compound, space group, system, observed, theory, remark, result
Fe₆Ni₇V, #123, -, -, PET-OMat-S (machine-learned potential), without LO-TO splitting, top zone-centre optical mode 283 cm^-1
Ga5P2AsSb2, Imm2, -, -, HLE17, -, hole effective mass (harmonic mean over directions) 0.086 m0
AuEuFTe, #129, -, -, DFT (PBEsol), -, isotropic aggregate VS 1.173 km/s; elastic Debye temperature θD 143.7 K
AuCuRb₂Se₂, #12, -, -, DFT-LDA, -, V/N 31.1 Å^3/atom
Be5Fe, F-43m, +3% uniaxial strain along [001], -, PET-OMat-S (machine-learned potential), -, E(ε) − E(0) 4.082 meV atom⁻¹; uniaxial tensile stress (negative in compression) 5.375 GPa
MnS, P42/mnm, -, -, DFT-LDA, -, net magnetization 0.00 μ_B/atom
BaCd2P2, P-3m1, -3% biaxial strain in the (11-20) plane, "unstrained BaCd2P2 (P-3m1): highest zone-centre phonon = 262 cm⁻¹ (powder, Raman)", PET-OMAD-S (machine-learned potential), without LO-TO splitting, top zone-centre optical mode 284 cm^-1
Pt₃S₅Se₅Sn₂, #156, -, -, sX-LDA, -, calculated smallest direct gap 1.190 eV
ordered Cd₀.₂Zn₀.₈Se₀.₆Te₀.₄, #8, +1.6% equibiaxial strain in (001), -, DFT-LDA, doubtful, hole effective mass (harmonic mean over directions) 0.148 m0
Hg₂RbScTe₄, #23, -, -, MACE-MPA-0 (machine-learned potential), -, V/N 42.9 Å^3/atom
Ag₂MgSe₄Si, #121, -, -, HSE06 hybrid DFT, -, V/N 25.3 Å^3/atom
Cs2AgSiBr5Cl, I4mm, -, -, DFT (PBEsol), -, E_form -1.20 eV/atom